Calculated properties

At the PET-OMat-S+D3(BJ) (machine-learned potential) level, monoclinic C16H11BrO (P21/c) shows an average volume per atom of 10.2 Å3/atom. When it is measured, the volume is 10.64 Å³/atom (153 K, diffraction). At the r2SCAN+rVV10 level, Ni2BrCl3 (P1) (P1 order with 50% unlike pairs) shows an average volume per atom of 20.9 Å3/atom. According to MACE-MPA-0 (machine-learned potential), tetragonal Mg2O3Zn (I4/mmm) (+0.5% biaxial strain in the (100) plane) has an average volume per atom of 9.9 Å3/atom. At the DFT-PBEsol level, PbHg4S5 (I-4m2) shows an average volume per atom of 27.2 Å3/atom. At the DFT-r2SCAN level, tetragonal InOSe2Y (P4/nmm) shows an average volume per atom of 21.2 Å3/atom. At the DFT-HSE06 level, orthorhombic GaO3Y (Imma) shows an average volume per atom of 11.0 Å3/atom. At the DFT-HSE06 level, orthorhombic Bi3Pd8SbSr4 (Fmm2) (-3% biaxial strain in the (010) plane) shows an average volume per atom of 23.8 Å3/atom. At the MACE-MPA-0 (machine-learned potential) level, tetragonal Pt8Rh (I4/mmm) (+0.75% uniaxial strain along [001]) shows an average volume per atom of 15.6 Å3/atom. At the DFT-PBEsol level, rhombohedral CuS2Sc5Se6 (R3m) (-1% biaxial strain in the (0001) plane) shows an average volume per atom of 22.4 Å3/atom. At the DFT-HSE06 level, Li2Lu2Pd2SiGe (R3m) shows an average volume per atom of 16.2 Å3/atom. At the DFT-r2SCAN level, monoclinic PdPtSi2 (P21/m) (+1.2% biaxial strain in the (010) plane) shows an average volume per atom of 15.1 Å3/atom. At the SevenNet-0 (machine-learned potential) level, monoclinic Pb4S6SeSn3 (Cm) shows an average volume per atom of 26.9 Å3/atom.